Computed values

BaPtGaSn2 in Imm2 by r2SCAN+SOC (remark: doubtful: it includes the strain energy of another functional's geometry) → formation energy -0.71 eV per atom
CuCNSe in R3m by DFT-r2SCAN → lowest optical phonon at the zone centre (negative if imaginary) 111.8 cm⁻¹, mean lattice thermal conductivity at 300 K 2.638 W/(m K), lattice thermal conductivity across the c axis at 300 K 1.927 W/(m K), lattice thermal conductivity along the c axis at 300 K 4.060 W/(m K), mean lattice thermal conductivity at 300 K with a single isotope of each element 2.643 W/(m K)
MgLaAgIn in F-43m by DFT (LDA) → formation energy -0.38 eV per atom
CdSbP in C2, +1.5% uniaxial strain along [100], other dimensions held by B3LYP (remark: without LO-TO splitting) → highest zone-center phonon 406 cm⁻¹
Cd2Si2P3Sb in C2 by r2SCAN+D3(BJ)-ATM (remark: doubtful) → mean electronic relative permittivity 10.95, long-wavelength refractive index (mean over directions) 3.310
Mo5RuRhAl in Pmm2 by PET-OMat-S (machine-learned potential) → bulk modulus 241 GPa
Zn5Se3STe in Cm by DFT-PBEsol → mean distance from Se to its 4 nearest neighbours 2.446 Å, mean distance from S to its 4 nearest neighbours 2.350 Å
Ba2ZrPbO6 in Fm-3m, -0.5% uniaxial strain along [111] by DFT-HSE06 → calculated smallest direct gap 3.920 eV
PtSnSeS2 in C2/m, -2.25% biaxial strain in the (010) plane, other dimensions held by r2SCAN+rVV10 → energy relative to the unstrained cell 4.282 meV/atom, mean in-plane stress, positive in tension -1.357 GPa
Sc3RuGa3Ge2 in P-62m by DFT-r2SCAN → density of states within about 0.2 eV of the Fermi level 0.247 states/eV per atom
Rb2HgF6 in Fm-3m by vdW-DF-cx (remark: doubtful: a missing or small moment may come from starting with too little spin, or none) → density of states within about 0.2 eV of the Fermi level 0.990 states/eV per atom
In2Al3N5 in I-4m2 by DFT-HSE06 (remark: without LO-TO splitting) → highest zone-center phonon 776 cm⁻¹
B2NP in R3m, +3% biaxial strain in the (10-10) plane by DFT-HSE06 → calculated smallest direct gap 1.783 eV, energy relative to the unstrained cell 27.31 meV/atom, mean in-plane stress, positive in tension 16.12 GPa
RuCo8 in I4/mmm by DFT-PBEsol → lowest optical phonon at the zone centre (negative if imaginary) 155.2 cm⁻¹
LaTaO4 in I41/a by MACE-MPA-0 (machine-learned potential) → formation energy -3.43 eV per atom
Hg2MnZnS2Se2 in P1 by MACE-MPA-0 (machine-learned potential) → bulk modulus 47 GPa
KRbBi2S4 in C2 by optB86b-vdW → electron effective mass 0.51 electron masses
Sr2CaTe3 in P-3m1 by SOGGA → calculated band gap 1.38 eV
alpha-AgGaO2, -1.5% uniaxial strain along [1-100] by DFT-PBEsol → volume 11.8 Å³ per atom; vs experimental value: unstrained AgGaO2 (Pna21): volume = 13.59 Å³/atom (293 K, diffraction)
LuSbO4 in I41/a, on the lattice of LaSbO4 by DFT-HSE06 → calculated band gap 3.63 eV
Ga3AlN3P in R3m by PBEsol+SOC (remark: doubtful: the gap is so narrow that the bands may be inverted) → electron effective mass 0.23 electron masses
Pb3SiO6 in R-3 by RPA@r2SCAN → formation energy -1.53 eV per atom
Al4AsSb3 in P-4m2, +1% uniaxial strain along [100] by DFT-PBEsol (remark: without LO-TO splitting) → highest zone-center phonon 343 cm⁻¹
Mg2NiCu3 in R-3m by DFT-r2SCAN → resistivity times mean free path, ρλ (along c) 14.07 10⁻¹⁶ Ω m²